DFT results

intermetallic Mg3Zr (P4/mmm)
functional: PET-OMAD-S (machine-learned potential)
lowest optical phonon at the zone centre (negative if imaginary): 132.2 cm⁻¹

Ag2ZnSnS3Te (Cm)
functional: HSE06
calculated band gap: 0.94 eV

intermetallic AgNbWAl9 (Fmm2)
functional: GGA-PBEsol
lowest optical phonon at the zone centre (negative if imaginary): -51.94 cm⁻¹

intermetallic TaGa (Cmcm)
functional: MS0
density of states within about 0.2 eV of the Fermi level: 0.214 states/eV per atom
mean Fermi velocity: 5.330 10⁵ m/s

B19 MoRh, +2.4% uniaxial deformation along [010], cell otherwise fixed
functional: HISS
density of states within about 0.2 eV of the Fermi level: 0.612 states/eV per atom
mean Fermi velocity: 6.237 10⁵ m/s
uniaxial stress, positive in tension: 13.16 GPa

intermetallic VSn (P6/mmm)
functional: PET-OMat-S (machine-learned potential)
formation energy: -0.08 eV/atom

intermetallic TiV2Ga3 (Cmmm), +2.4% [010] uniaxial strain
functional: HSE06
volume: 14.4 Å³/atom

intermetallic MgAu2Al (Fm-3m)
functional: SCAN
density of states within about 0.2 eV of the Fermi level: 0.248 states/eV per atom
mean Fermi velocity: 13.81 10⁵ m/s

ordered ZrTa0.5Nb0.5O4F (P2), +0.75% (001) biaxial strain
functional: GGA-PBEsol
energy relative to the unstrained cell: 1.450 meV/atom
mean in-plane stress, positive in tension: 2.325 GPa

InB3P2Sb2 (P-4m2)
functional: LAK
volume: 18.7 Å³/atom

Ta2CN (P3m1), -1% (0001) biaxial strain
functional: r2SCAN+rVV10
volume: 13.2 Å³/atom

intermetallic TiAuZnSn (Pmmm)
functional: SG4
lowest optical phonon at the zone centre (negative if imaginary): 55.01 cm⁻¹

intermetallic MnLi5 (Cmmm), keeping the MnPt5 lattice
functional: HSEsol
density of states within about 0.2 eV of the Fermi level: 0.372 states/eV per atom
spin polarisation near the Fermi level: -9.44 %
largest spin moment on one atom: 4.563 μB

BaScAgS2Te (Cmcm)
functional: GGA-PBEsol
remark: doubtful: the gap is so narrow that the bands may be inverted
hole mass (harmonic mean over directions): 0.345 m_e

calcium gallium hydride (CaGaH5) (P2_1), +2% (001) biaxial strain
functional: DD-r2SCANH+SOC
calculated band gap: 4.35 eV

magnesium cyanamide (MgCN2) (R-3m), +1% [0001] uniaxial strain
functional: GGA-PBEsol
calculated band gap: 3.55 eV

RbYLuF7 (Amm2), on the lattice of CsYLuF7
functional: HSE06
calculated band gap: 8.65 eV

intermetallic CaLaPdAg (F-43m)
functional: MACE-MPA-0 (machine-learned potential)
longitudinal speed of sound in a polycrystal: 3.303 km/s
transverse speed of sound in a polycrystal: 1.599 km/s
elastic Debye temperature: 182.2 K

zinc germanium arsenide (ZnGeAs2) (R3m)
functional: v2-sregTM
density of states within about 0.2 eV of the Fermi level: 0.141 states/eV per atom

aluminum nitride (AlN) (P4_2/mnm), -1.5% [110] uniaxial strain
functional: GGA-PBEsol
energy relative to the unstrained cell: 2.236 meV/atom
uniaxial stress, positive in tension: -4.314 GPa

cadmium selenide (CdSe) (P3_121)
functional: PET-MAD-S 1.6 (machine-learned potential)
volume: 25.5 Å³/atom
observed: CdSe (P63mc): volume 28.05 Å³/atom (diffraction)

VP4 (C2/m)
functional: GGA-PBEsol
volume: 15.1 Å³/atom

indium bismuth vanadium oxide (InBiV2O8) (I-4m2)
functional: r²SCAN
remark: doubtful: the cell and its end members may not have kept one structure
energy of mixing from BiVO4 and InVO4 in the I41/amd structure: 28.61 meV/atom

intermetallic MoNiGa (I4mm)
functional: HSE06
calculated band gap: 0.00 eV

ordered GaTe0.5S0.5 (R3m)
functional: PET-MAD-S 1.6 (machine-learned potential)
remark: doubtful: it relaxed to a cell whose proportions differ from the given one's by over 8%; without LO-TO splitting
highest zone-center phonon: 236 cm-1

In2AlP2As (P3m1), +0.5% biaxial strain in the (0001) plane
functional: PET-OMat-S (machine-learned potential)
energy relative to the unstrained cell: 0.552 meV/atom
mean in-plane stress, positive in tension: 0.676 GPa

ordered Cd0.8Zn0.2Se0.2Te0.8 (I-4m2)
functional: GGA-PBEsol
elastic constant C13: 38.43 GPa
elastic constant C33: 57.77 GPa
elastic constant C44: 21.42 GPa
Poisson's ratio (Hill average): 0.343
longitudinal speed of sound in a polycrystal: 3.368 km/s
transverse speed of sound in a polycrystal: 1.646 km/s

HfMoNiSi2 (I-4m2)
functional: HSE06
density of states within about 0.2 eV of the Fermi level: 0.404 states/eV per atom

CsRbTeF6 (P3)
functional: HSE06
formation energy: -2.52 eV/atom

B4NPAs2 (Pm)
functional: GGA-PBEsol
lowest optical phonon at the zone centre (negative if imaginary): 14.20 cm⁻¹

lutetium gallium oxide (Lu3GaO6) (Cmc2_1), at a pressure of 12 GPa
functional: SCAN
calculated band gap: 3.97 eV

Zr2TiN (P63/mmc)
functional: GGA-PBEsol
calculated band gap: 0.00 eV